crystal	symmetry	case	method	remark	result	observed
MoNiSi₂	P2₁	-	PET-OMat-S (machine-learned potential)	-	Hill shear modulus 71.92 GPa; Hill-averaged Young's modulus 190.6 GPa; Hill-averaged Poisson ratio 0.325; vL (polycrystal) 6.455 km s⁻¹; polycrystalline transverse sound velocity 3.288 km s⁻¹; Debye temperature from elastic wave velocities 464.7 K	-
W₂MoO₉	Cmmm	-	PET-OMat-S (machine-learned potential)	-	Hill shear modulus 107.5 GPa; Hill-averaged Young's modulus 264.6 GPa	-
Cd4SeTe3	P-4m2	-	Stillinger-Weber (force field)	-	Hill shear modulus 21.96 GPa; Hill-averaged Young's modulus 56.66 GPa; C11 76.20 GPa; C12 25.15 GPa; C13 33.65 GPa; C33 68.30 GPa	-
FeCo3PdNi3	P-4m2	-	EAM (force field)	-	Hill shear modulus 58.75 GPa; Hill-averaged Young's modulus 157.1 GPa; C11 201.6 GPa; C12 137.8 GPa; C13 143.3 GPa; C33 193.4 GPa	-
TiSiO₄	F4̄3m	on the lattice of ZrSiO4	PET-OMat-S (machine-learned potential)	-	Hill shear modulus 32.38 GPa; Hill-averaged Young's modulus 83.00 GPa; C11 94.89 GPa; C12 47.53 GPa; C44 39.94 GPa	-
cubic CsPbBr₃	Pm3̄m	-	CHGNet 0.3.0 (machine-learned potential)	-	Hill shear modulus 3.25 GPa; Hill-averaged Young's modulus 9.20 GPa; C11 28.73 GPa; C12 13.50 GPa; C44 1.68 GPa; Hill-averaged Poisson ratio 0.417	C44 = 2.45 GPa (at 420 K, by inelastic neutron scattering, on a single crystal); CsPbBr3 (Pnma): Young's modulus = 15.8 GPa
NaPdGa₆	P4/mmm	-	MACE-MPA-0 (machine-learned potential)	-	Hill shear modulus 15.95 GPa; Hill-averaged Young's modulus 43.22 GPa; C11 68.99 GPa; C12 28.35 GPa; C13 44.15 GPa; C33 89.87 GPa	-
CdZnSn₂O₆	R3	-	MACE-MPA-0 (machine-learned potential)	-	Hill shear modulus 35.55 GPa; Hill-averaged Young's modulus 97.67 GPa; C11 248.1 GPa; C12 124.5 GPa; C13 74.90 GPa; C33 162.1 GPa	-
Ru₄PbSi₃	R3	-	MACE-MPA-0 (machine-learned potential)	-	Hill shear modulus 72.96 GPa; Hill-averaged Young's modulus 188.6 GPa; C11 292.1 GPa; C12 127.5 GPa; C13 92.49 GPa; C33 195.7 GPa	-
TiAlB₄	Pmmm	-	PET-OMat-S (machine-learned potential)	-	Hill shear modulus 183.1 GPa; Hill-averaged Young's modulus 429.2 GPa	-
vacancy-ordered double perovskite Rb₂PtBr₆	Fm3̄m	-	GGA-PBE	-	Hill shear modulus 5.17 GPa; Hill-averaged Young's modulus 13.21 GPa; C11 15.18 GPa; C12 7.19 GPa; C44 6.15 GPa	-
Hf8C5	R-3m	-	SevenNet-l3i5 (machine-learned potential)	-	Hill shear modulus 85.69 GPa; Hill-averaged Young's modulus 219.4 GPa; C11 293.4 GPa; C12 109.5 GPa; C13 105.1 GPa; C33 272.6 GPa	-
AlBO₃	R3̄c	on the lattice of GaBO3	GGA-PBEsol	-	Hill shear modulus 110.7 GPa; Hill-averaged Young's modulus 266.5 GPa; C11 377.9 GPa; C12 105.7 GPa; C13 42.52 GPa	-
Ce2ZrSe6	P-3m1	-	GGA-PBEsol	doubtful	Hill shear modulus 18.62 GPa; Hill-averaged Young's modulus 51.40 GPa; C11 119.6 GPa; C12 57.67 GPa; C13 66.08 GPa; C33 67.06 GPa	-
Pd₂GeSi	Pmc2₁	-	MACE-MPA-0 (machine-learned potential)	-	Hill shear modulus 49.78 GPa; Hill-averaged Young's modulus 131.6 GPa; Hill-averaged Poisson ratio 0.322; vL (polycrystal) 4.758 km s⁻¹; polycrystalline transverse sound velocity 2.436 km s⁻¹; Debye temperature from elastic wave velocities 325.7 K	-
B₂AlSb₃	Imm2	-	GGA-PBEsol	-	Hill shear modulus 54.21 GPa; Hill-averaged Young's modulus 133.3 GPa; Hill-averaged Poisson ratio 0.229; Vickers hardness predicted by an empirical model 8.185 GPa; vL (polycrystal) 5.360 km s⁻¹; polycrystalline transverse sound velocity 3.176 km s⁻¹	-
Li2ZrN2	P-3m1	-	GGA-PBE	-	Hill shear modulus 113.6 GPa; Hill-averaged Young's modulus 264.8 GPa; C11 348.7 GPa; C12 65.36 GPa; C13 54.09 GPa	-
In₂Ga₃N₅	C2	-	GFN1-xTB (tight binding)	-	Hill shear modulus 42.57 GPa; Hill-averaged Young's modulus 110.4 GPa; Hill-averaged Poisson ratio 0.297; Vickers hardness predicted by an empirical model 6.429 GPa; vL (polycrystal) 5.007 km s⁻¹; polycrystalline transverse sound velocity 2.692 km s⁻¹	-
rock-salt YN	Fm3̄m	-	GGA-PBE	-	Hill shear modulus 120.9 GPa; Hill-averaged Young's modulus 289.5 GPa; C11 314.5 GPa; C12 81.62 GPa; C44 124.0 GPa	-
Al	-	-	SevenNet-0 (machine-learned potential)	-	Hill shear modulus 22.22 GPa; Hill-averaged Young's modulus 61.06 GPa; Hill-averaged Poisson ratio 0.374; vL (polycrystal) 6.366 km s⁻¹; polycrystalline transverse sound velocity 2.857 km s⁻¹; Debye temperature from elastic wave velocities 377.2 K	shear modulus = 26.2 GPa (high purity, annealed), Young's modulus = 70 GPa (fcc), Poisson's ratio = 0.34 (face-centered cubic), longitudinal speed of sound = 6.42 km/s (298 K), transverse speed of sound = 3.13 km/s (fcc, resonant ultrasound spectroscopy), Debye temperature = 426 K (calorimetric, limit T to 0 K)
wurtzite InP	P6₃mc	-	Vashishta (force field)	-	Hill shear modulus 31.86 GPa; Hill-averaged Young's modulus 82.63 GPa; energy difference ΔE with respect to the zincblende phase 3.97 meV atom⁻¹	InP (F-43m): shear modulus = 34 GPa; InP (zincblende, F-43m): Young's modulus = 92 GPa (single crystal, 300 K, any direction within (111) plane, derived from measured elastic constants, ultrasound velocity)
cubic perovskite TlMnF₃	-	on the lattice of KMnF3	r²SCAN	-	Hill shear modulus 32.33 GPa; Hill-averaged Young's modulus 86.86 GPa; C11 151.5 GPa; C12 62.69 GPa; C44 26.09 GPa; maximum local spin moment 4.618 Bohr magnetons	unstrained TlMnF3 (Pm-3m): ordered moment = 4.9 μB (for Mn, neutron powder diffraction)
Al2InN3	P-3m1	-	r²SCAN	-	Hill shear modulus 160.8 GPa; Hill-averaged Young's modulus 394.2 GPa; C11 484.5 GPa; C12 141.3 GPa; C13 83.60 GPa	-
LiCd₇	P6̄m2	-	MACE-MPA-0 (machine-learned potential)	-	Hill shear modulus 5.52 GPa; Hill-averaged Young's modulus 15.69 GPa; C11 39.10 GPa; C12 31.38 GPa; C13 29.77 GPa; C33 41.86 GPa	-